Simulation summary

1. C₆H₄BCl₃N₂Se (No. 12): r2SCAN+D3(BJ) lattice constant a 15.19 Å, lattice constant b 7.212 Å, lattice constant c 9.993 Å, density 2.068 g/cm³, mean distance to the nearest neighbour 1.345 Å, β of the conventional cell 118.2 ° [measured: a = 15.302, b = 7.259, c = 10.037 Å (single crystal, single-crystal X-ray diffraction, on the paper's own axes)]